First-principles data

Task: estimate the GW (G₀W₀@PBE) result for wurtzite BP (P63mc).
Answer: calculated smallest direct gap 3.595 eV
Experimentally, BP (F-43m) has a smallest direct gap of 4.25 eV (film, photo- and electroreflectance).